DFT results

compound	space group	case	functional	remark	V/N [Å³/atom]	measured
Ti3TaC2Ge2	Pmm2	uniaxially strained by -1.6% along [001]	r²SCAN	-	14.2	-
Cs3RhF6	R-3	-	HSE	-	21.7	-
Cu3Pt2	I4/mmm	-	EAM (force field)	doubtful: it relaxed to a cell whose proportions differ from the given one's by over 8%	12.4	-
Zn2Au4MnLi	P4/mmm	-	r²SCAN	not the ground state	15.6	-
C2H6N4Se2	P2_1/c	P = 4.5 GPa	r2SCAN+D3(BJ)	-	9.6	-
sulfur	P2_1/c	biaxial ε∥ = +1%, (010) plane	rev-vdW-DF2	-	24.1	unstrained S (P21/c): volume 24.41 Å³/atom (diffraction)
CuNi6Ge	P-6m2	uniaxially strained by +1% along [1-100]	GGA-PBEsol	-	10.8	-
Ti4CN3	Cmmm	uniaxially strained by -1.6% along [010]	GFN1-xTB (tight binding)	-	9.3	-